Experimentally, bulk Y2O3 (Ia-3) has a band gap of 5.6 eV (approximate value). Calculations on a (11-20) slab of hexagonal Y2O3 in P-3m1, #164 (5.5 Å film) with HSE06@PBE yield a theoretical E_gap of 3.64 eV. Calculations on Cd substituting for Al in SrAl2Si2 in P-3m1 (1 in 12) with r2SCAN+rVV10 yield a density of states within about 0.4 eV of the Fermi energy of 0.145 states/eV per atom. With PBE, we obtain for a neutral nitrogen vacancy in C1 N2 Zr3 in P-3m1, #164 (24-atom cell) an average nearest-neighbor outward relaxation at the defect site of 0.056 angstrom and a maximum atomic displacement in the host lattice of 0.060 angstrom. Calculations on a (001) slab of B1 LiH (10.1 Å film) with PBEsol+D3(BJ) yield a theoretical E_gap of 2.27 eV. Calculations on the (11-20) surface of Co2PBr in P-6m2 (6.5 Å film) with PET-OMat-S (machine-learned potential) yield a surface energy σ of 0.58 J/m2. As measured, bulk HfO2 (monoclinic, P21/c) has a smallest direct gap of 5.61 eV (powder, 300 K, diffuse reflectance). Calculations on the (101) surface of HfO2 in P42/nmc (11.9 Å film) with r2SCAN yield a theoretical minimum direct energy gap of 4.776 eV. Experimentally, Cd0.5Zn0.5S0.5Se0.5 (wurtzite, P63mc) has a band gap of 2.45 eV (film, 300 K, optical transmission). With HSE06@PBE, we obtain for a (010) slab of Cd1 S1 Se1 Zn1 in Pmc2_1, #26 (7.0 Å film) a theoretical E_gap of 2.66 eV. With HSE06@PBE, we obtain for a (0001) slab of Bi2 Ca1 Mg2 in P-3m1, #164 (15.2 Å film) an E_vac − E_CBM of 2.79 eV. Calculations on tin at the bismuth position (4-fold site) in a sheet of Bi2 O1 S2 (1 in 8) with r2SCAN+D3(BJ) (remark: doubtful) yield a vacuum work function of 4.69 eV. Calculations on a (001)-oriented film of Ge1 Si1 W1 (about 12 Å thick ({101} on the underlying tetragonal axes), with Ta for the outermost Ge) with PBEsol yield a mean nearest-neighbor separation of 2.622 angstrom, a thickness t measured between outermost atomic centres of 11.30 angstrom and a nearest-neighbour separation between a substitutional atom and the host film of 2.655 angstrom. Experimentally, Ta2O5 (phase not stated) has a formation enthalpy of -2060 kJ/mol, or -3.05 eV/atom. Calculations on Ta2O5 in Cmmm with r2SCAN (remark: doubtful: it includes the strain energy of another functional's geometry) yield an enthalpy of formation of -3.10 eV/atom. Calculations on a (110) film of BaTe (about 10 Å thick, with Pb for the outermost Ba) with PBEsol yield an E_vac − E_CBM of 4.54 eV.